We ran LDA on W6ZnSiSe6 (P-6, no. 174) (under uniaxial strain of +2.25% in the [0001] direction, other dimensions fixed) and found that its calculated band gap is 0.00 eV.
We ran PBEsol on Sc2Ga3Al3N8 (Pm, no. 6) and found that its volume is 11.7 Å³/atom.
When BiVO3 (R3m) is calculated with PBE, the density is 7.893 g/cm³, the mean distance to the nearest neighbour is 2.014 Å, the lattice constant a is 5.638 Å, the lattice constant c is 7.060 Å and the mean distance from the V site to its 6 nearest neighbours is 2.020 Å.
When RhIrO4 (Cmmm) is calculated with r2SCAN, the longest distance from O to its first shell of neighbours is 1.994 Å.
We ran SevenNet-l3i5 (machine-learned potential) on InGaBAs3 (P3m1, no. 156) and found that its lowest optical phonon at the zone centre (negative if imaginary) is 43.56 cm⁻¹.
When fcc metallic silver is calculated with r2SCAN, the volume is 17.3 Å³/atom. Measurements on it find a volume of 16.87 Å³/atom (diffraction).
We ran PBE on GaSc4Al2N7 (I4mm, no. 107) (+1.5% (110) biaxial strain) and found that its calculated band gap is 0.34 eV.
We ran TPSS on HfZrGe2O8 (I-4) and found that its calculated smallest direct gap is 4.190 eV.